{"compound": "Li2TaNbO6", "space_group": "R-3", "system": "at 2 GPa", "method": "PET-OMat-S+D3(BJ) (machine-learned potential)", "volume per atom [A^3/atom]": 10.6}
{"compound": "CaCuO2", "space_group": "P4/mmm", "system": "+3.6% biaxial strain in the (001) plane", "method": "GGA-PBEsol", "density of states within about 0.2 eV of the Fermi energy [states/eV per atom]": 0.200, "average electron speed at the Fermi level [10⁵ m/s]": 6.047}
{"compound": "GaAlP2", "space_group": "Pmn21", "method": "r²SCAN", "volume per atom [A^3/atom]": 20.4}
{"compound": "Zr2Si3C4Ge", "space_group": "R3m", "method": "LDA", "density of states within about 0.2 eV of the Fermi energy [states/eV per atom]": 0.191}
{"compound": "Hf2SiN4", "space_group": "Imma", "method": "PBE0@PBE", "calculated minimum direct energy gap [eV]": 3.264}
{"compound": "wurtzite InSb", "space_group": "P6_3mc", "method": "r²SCAN", "C44 [GPa]": 17.69, "ν (Hill average)": 0.283, "theoretical Vickers hardness (H_v, empirical model) [GPa]": 3.297, "speed of sound (longitudinal, polycrystalline) [km/s]": 3.598, "polycrystalline shear wave velocity [km/s]": 1.979, "θ_D^el [K]": 200.3, "lab value": "InSb (F-43m): Knoop hardness 2.16 GPa, longitudinal speed of sound 3.8 km/s, transverse speed of sound 1.91 km/s (293 K), Debye temperature 203 K; InSb (sphalerite, F-43m): Poisson's ratio 0.27"}
{"compound": "Mo4SSe3Te4", "space_group": "Pm", "system": "uniaxially strained by -0.8% along [010]", "method": "rev-vdW-DF2", "volume per atom [A^3/atom]": 22.6}
{"compound": "Pb2ZrSnO6", "space_group": "I4/m", "method": "optB88-vdW", "calculated bandgap energy [eV]": 2.41}
{"compound": "GaAlO3", "space_group": "Cm", "system": "(001) in-plane biaxial strain of -3%", "method": "HSE06@PBE", "calculated bandgap energy [eV]": 5.29, "lab value": "GaAlO3 (alloy, R-3c): band gap 6.45 eV (film, XPS energy-loss onset)"}
{"compound": "InS", "system": "nanosheet, keeping the InSe lattice", "method": "GGA-PBE", "direction-averaged hole mass m_h (harmonic mean) [mₑ]": 0.543}
{"compound": "Y6InC2Pb", "space_group": "P4/mmm", "method": "PET-OMAD-S (machine-learned potential)", "B_0 [GPa]": 78}
{"compound": "CuAl5", "space_group": "P-3m1", "system": "uniaxially strained by -3% along [0001]", "method": "r²SCAN", "remark": "without LO-TO splitting", "highest-frequency Γ mode without LO–TO splitting [cm⁻¹]": 363}
{"compound": "K3Cl2Br", "space_group": "P-6m2", "system": "P-6m2 order with 25% unlike pairs", "method": "LDA", "remark": "doubtful: it includes the strain energy of another functional's geometry", "relative energy taking the P-6m2 atomic ordering with 38% unlike-species pairs as zero [meV/atom]": -2.012}
{"compound": "In4Se3S", "space_group": "Pm-3m", "system": "uniaxially strained by +1.5% along [111]", "method": "GGA-PBEsol", "density of states within about 0.2 eV of the Fermi energy [states/eV per atom]": 0.505, "E_strain [meV/atom]": 0.357, "uniaxial stress (+ tensile, − compressive) [GPa]": 0.453}
{"compound": "L10 TiAl", "method": "revTPSS", "volume per atom [A^3/atom]": 15.9}
{"compound": "LaCu2InO4", "space_group": "C2/m", "method": "r²SCAN", "volume per atom [A^3/atom]": 15.9}
{"compound": "WN2", "space_group": "P6_3/mmc", "method": "GGA-PBE", "remark": "without LO-TO splitting", "highest-frequency Γ mode without LO–TO splitting [cm⁻¹]": 1088}
{"compound": "PtNi3GeSi3", "space_group": "Pm", "system": "uniaxially strained by -1.5% along [100]", "method": "GGA-PBEsol", "remark": "doubtful", "E_strain [meV/atom]": 1.994}
{"compound": "KAgBr3", "space_group": "R3c", "method": "revPBE+D3(BJ)", "remark": "doubtful: it includes the strain energy of another functional's geometry", "formation energy [eV/atom]": -1.06}
{"compound": "B2 RuAl", "system": "keeping the RuGa lattice", "method": "SCAN", "density of states within about 0.2 eV of the Fermi energy [states/eV per atom]": 0.758, "average electron speed at the Fermi level [10⁵ m/s]": 5.808}
{"compound": "orthorhombic tridymite (SiO2)", "space_group": "C222_1", "method": "non-SCC DFTB (tight binding)", "volume per atom [A^3/atom]": 13.9, "lab value": "volume 15.08 Å³/atom (diffraction)"}
{"compound": "Ge2SbGaTe5", "space_group": "P3m1", "method": "r2SCAN+rVV10", "density of states within about 0.2 eV of the Fermi energy [states/eV per atom]": 0.229}
{"compound": "CaCo2O4", "space_group": "Fd-3m", "method": "LDA", "relative energy vs. the Pnma polymorph [meV/atom]": 107.6}
{"compound": "MgZnO2", "space_group": "P3m1", "system": "biaxially strained by +3% in the (0001) plane, cell otherwise fixed", "method": "GGA-PBEsol", "average electron effective mass [mₑ]": 0.24}
{"compound": "W3Mo3Co7", "space_group": "R3m", "method": "r²SCAN", "remark": "doubtful", "volume per atom [A^3/atom]": 12.8}
{"compound": "Hf2ZrNb2N5", "space_group": "I4mm", "system": "+0.8% biaxial strain in the (100) plane", "method": "GGA-PBE", "lattice constant c [Å]": 22.79, "density ρ [g/cc]": 10.13, "⟨d_NN⟩ [Å]": 2.240, "minimum distance from N to its nearest neighbors [Å]": 2.219, "maximum first-shell bond length around nitrogen [Å]": 2.367, "lattice strain perpendicular to the (100) planes [%]": -0.548}
{"compound": "Li2PbPBi", "space_group": "P4mm", "method": "PET-OMAD-S (machine-learned potential)", "formation energy [eV/atom]": -0.17}
{"compound": "Mo2Se3Te", "space_group": "P3m1", "method": "LAK", "calculated bandgap energy [eV]": 0.76, "lab value": "Mo2Se3Te (alloy, P63/mmc): optical gap 1.42 eV (1 layer, photoluminescence peak)"}
{"compound": "AlPtCu2", "space_group": "P2/m", "method": "SCAN", "formation energy [eV/atom]": -0.55}
{"compound": "GaAlN2", "space_group": "R-3m", "system": "(0001) in-plane biaxial strain of +1%", "method": "GGA-PBEsol", "lowest ω_opt(Γ) (< 0 if imaginary) [cm⁻¹]": 186.7, "average electronic part of the relative permittivity": 6.439, "mean long-wavelength refractive index": 2.538, "n_e − n_o": -0.008, "lab value": "Al0.5Ga0.5N (alloy, P63mc): electronic permittivity 4.4 (film, in the basal plane, infrared ellipsometry)"}
{"compound": "HfZrN2F2", "space_group": "P-4m2", "system": "uniaxially strained by +1% along [110]", "method": "GW (G₀W₀@PBE)", "calculated minimum direct energy gap [eV]": 4.961}
{"compound": "Mn2TeSe", "space_group": "R-3m", "method": "GGA-PBEsol", "lattice parameter along the a axis [Å]": 3.858, "lattice constant c [Å]": 18.96, "density ρ [g/cc]": 6.449, "⟨d_NN⟩ [Å]": 2.683}